{"formula": "YCuHfS4", "sg": "Imma, orthorhombic", "xc": "r2SCAN meta-GGA", "shear modulus [GPa]": 36.0, "Young's modulus [GPa]": 92.9, "Poisson ratio": 0.29, "density [g/cm³]": 5.06, "hydrostatic bulk modulus [GPa]": 74.2, "universal anisotropy index": 0.23}
{"formula": "Y4BiN3", "sg": "P63/mmc, hexagonal", "xc": "r2SCAN meta-GGA", "volume [Å³ per atom]": 17.8}
{"formula": "ZrGeTe3Se", "sg": "Cmc21, orthorhombic", "xc": "r2SCAN+rVV10", "hole mass (along c) [m_e]": 0.26, "hole mass (along a) [m_e]": 0.97, "hole mass (along b) [m_e]": 0.99}
{"formula": "Sr2GeO4", "sg": "P21/c, monoclinic", "xc": "r2SCAN meta-GGA", "electron mass (at 23° from the normal to the bc plane) [m_e]": 0.40, "electron mass (along b) [m_e]": 0.42, "electron mass (at 23° from c) [m_e]": 0.43}
{"formula": "Y3FeB7", "sg": "Cmcm, orthorhombic", "xc": "r2SCAN with spin–orbit coupling", "orbital moments (spins along c, Fe) [μB]": 0.004, "orbital moments (spins along b, Fe) [μB]": 0.004}
{"formula": "Fe7Sb10O18Cl8", "sg": "P-1, triclinic", "xc": "r2SCAN+U+rVV10 shifted to the HSE06 gap", "refractive index at long wavelengths": 2.08, "electronic permittivity": 4.33, "refractive index at 589 nm": 2.16, "birefringence at long wavelengths": 0.071, "birefringence at 589 nm": 0.087, "onset of direct absorption at 1 per μm [eV]": 3.33}
{"formula": "Pb4P6N12S", "sg": "I-43m, cubic", "xc": "r2SCAN with spin–orbit coupling", "valence spin splitting [meV]": 0.00, "conduction spin splitting [meV]": 3}
{"formula": "La2Ni4Cu5", "sg": "Fmmm, orthorhombic", "xc": "r2SCAN meta-GGA", "reflectance (450 nm) [%]": 54, "reflectance (550 nm) [%]": 56, "reflectance (633 nm) [%]": 60, "reflectance (650 nm) [%]": 61}
{"formula": "Rb4Ce3HfSe8", "sg": "R-3m, rhombohedral", "xc": "r2SCAN+rVV10", "formation energy [eV per atom]": -1.85}
{"formula": "Mg2Hf", "sg": "I4/mmm, tetragonal", "xc": "r2SCAN meta-GGA", "resistivity times mean free path along worst axis [×10⁻¹⁶ Ω m²]": 54.8}
{"formula": "V3C2P", "sg": "P63/mmc, hexagonal", "xc": "r2SCAN meta-GGA", "elastic constant (C11) [GPa]": 429, "elastic constant (C12) [GPa]": 120, "elastic constant (C13) [GPa]": 195, "elastic constant (C33) [GPa]": 410, "elastic constant (C44) [GPa]": 206}
{"formula": "Ti2Mn3Si", "sg": "P63/mmc", "xc": "r2SCAN meta-GGA", "interband ε2 (0.5 eV)": 57, "interband ε2 (0.75 eV)": 45, "interband ε2 (1 eV)": 46, "interband ε2 (1.25 eV)": 40, "interband ε2 (1.5 eV)": 35, "interband ε2 (2 eV)": 25}
{"formula": "NaPu(PO4)2", "sg": "C2/m, monoclinic", "xc": "r2SCAN meta-GGA", "site moments (Pu) [μB]": 2.82}
{"formula": "Nb2Mn3Pt", "sg": "P63/mmc", "xc": "r2SCAN meta-GGA", "sizes of spin moments (with spin-orbit coupling, Nb) [μB]": 0.20}
{"formula": "La4Sn2Bi", "sg": "I-42d, tetragonal", "xc": "r2SCAN meta-GGA", "electrons per atom (filled shells, Sn 5p)": 3.0, "band centre from the Fermi level (filled shells, Sn 5p) [eV]": -1.60, "electrons per atom (filled shells, Bi 6s)": 1.6, "band centre from the Fermi level (filled shells, Bi 6s) [eV]": -10.90, "electrons per atom (filled shells, Bi 6p)": 3.6, "band centre from the Fermi level (filled shells, Bi 6p) [eV]": -2.48}
{"formula": "Rb2BaSnSb2", "sg": "Pmc21, orthorhombic", "xc": "r2SCAN+rVV10", "mean Bader basin volume (Rb) [Å³]": 31.7, "mean Bader basin volume (Ba) [Å³]": 30.8, "mean Bader basin volume (Sn) [Å³]": 37.0, "mean Bader basin volume (Sb) [Å³]": 52.7}
{"formula": "C12H14Cl4N2Pt", "sg": "P-1", "xc": "r2SCAN+rVV10", "electrons per atom (filled shells, N 2p)": 3.0, "band centre from the valence band top (filled shells, N 2p) [eV]": -7.18, "electrons per atom (filled shells, H 1s)": 0.6, "band centre from the valence band top (filled shells, H 1s) [eV]": -6.68, "electrons per atom (filled shells, Pt 5d)": 8.6, "band centre from the valence band top (filled shells, Pt 5d) [eV]": -1.43}
{"formula": "CaAl3Ge", "sg": "I4mm, tetragonal", "xc": "r2SCAN meta-GGA", "colour CIELAB (L*)": 80, "colour CIELAB (a*)": -3, "colour CIELAB (b*)": 1, "colour CIELAB (C*)": 3}
{"formula": "LuGaO3", "sg": "P63cm", "xc": "r2SCAN meta-GGA", "field gradient Vzz (Ga) [×10²¹ V/m²]": -10.8, "field gradient's asymmetry (Ga)": 0.04, "quadrupole coupling size (Ga) [MHz]": 44.5, "highest NQR line (Ga) [MHz]": 22.3}
{"formula": "Ti12Zn3Sn", "sg": "Pmmm, orthorhombic", "xc": "r2SCAN meta-GGA", "formation energy [eV per atom]": -0.17}
{"formula": "Sc2Se3", "sg": "P-31c, trigonal", "xc": "r2SCAN meta-GGA", "electrons per atom (filled shells, Sc 3d)": 1.6, "electrons per atom (filled shells, Se 4p)": 4.7, "band centre from the valence band top (filled shells, Se 4p) [eV]": -2.30}
{"formula": "Ti6MnAs2", "sg": "P-62m, hexagonal", "xc": "r2SCAN with spin–orbit coupling", "magnetic anisotropy constant [MJ/m³]": 0.11, "magnetic anisotropy energy [meV per magnetic atom]": 0.10, "magnetic anisotropy field [T]": 1.0, "magnetic hardness parameter": 1.35, "bound on the energy product [kJ/m³]": 16, "spin magnetisation [T]": 0.28}
{"formula": "Sc5MgIr4", "sg": "P4/mmm, tetragonal", "xc": "r2SCAN meta-GGA", "unscreened plasma energy of free electrons [eV]": 3.39, "least unscreened plasma energy over polarisations [eV]": 3.31, "lowest plasmon [eV]": 12.75, "plasmonic quality −ε1/ε2 at 633 nm": 0.57, "sunlight absorbed by an opaque piece [%]": 40, "daylight through a 10 nm film [%]": 38}
{"formula": "NbNi12Si3", "sg": "P4/mmm, tetragonal", "xc": "r2SCAN meta-GGA", "absorption of a small sphere in water (400 to 700 nm) [μm²/μm³]": 13, "absorption of a small sphere in water (700 to 1350 nm) [μm²/μm³]": 2.6}
{"formula": "CaPdCuZn", "sg": "R3m, rhombohedral", "xc": "r2SCAN meta-GGA", "formation energy [eV per atom]": -0.41}
{"formula": "Cs2B6H6", "sg": "Fm-3m, cubic", "xc": "r2SCAN meta-GGA", "mean Bader basin volume (Cs) [Å³]": 39.2, "mean Bader basin volume (B) [Å³]": 8.5, "mean Bader basin volume (H) [Å³]": 13.8}
{"formula": "Fe7Ir", "sg": "P4/mmm, tetragonal", "xc": "r2SCAN meta-GGA", "absorption of a small sphere in water (400 to 700 nm) [μm²/μm³]": 14, "absorption of a small sphere in water (700 to 1350 nm) [μm²/μm³]": 4.9}
{"formula": "NiTe2", "sg": "P63mc, hexagonal", "xc": "r2SCAN+rVV10", "shear modulus [GPa]": 14.8, "Young's modulus [GPa]": 40.3, "Poisson ratio": 0.36, "density [g/cm³]": 7.44, "hydrostatic bulk modulus [GPa]": 44.4, "universal anisotropy index": 4.9, "expt.": "NiTe2 (P-3m1): bulk modulus 53.3 GPa (synchrotron powder XRD at room temperature); NiTe2 (hexagonal, P-3m1): density 7.575 g/cm³ (300 K)"}
{"formula": "Cs2Cu3PuCl12", "sg": "C2/m, monoclinic", "xc": "r2SCAN+U+rVV10", "mean Bader basin volume (Cs) [Å³]": 43.6, "mean Bader basin volume (Cu) [Å³]": 10.9, "mean Bader basin volume (Pu) [Å³]": 18.1, "mean Bader basin volume (Cl) [Å³]": 30.7}
{"formula": "Sc3NSe", "sg": "Cmcm, orthorhombic", "xc": "r2SCAN meta-GGA", "mean Bader basin volume (Sc) [Å³]": 12.1, "mean Bader basin volume (N) [Å³]": 15.2, "mean Bader basin volume (Se) [Å³]": 28.2}
{"formula": "TeSO4", "sg": "Cc, monoclinic", "xc": "r2SCAN meta-GGA", "mean electron effective mass [electron masses]": 0.99}
{"formula": "LaIrPtGa2", "sg": "P4/nmm, tetragonal", "xc": "r2SCAN meta-GGA", "resistivity times mean free path along worst axis [×10⁻¹⁶ Ω m²]": 24.8}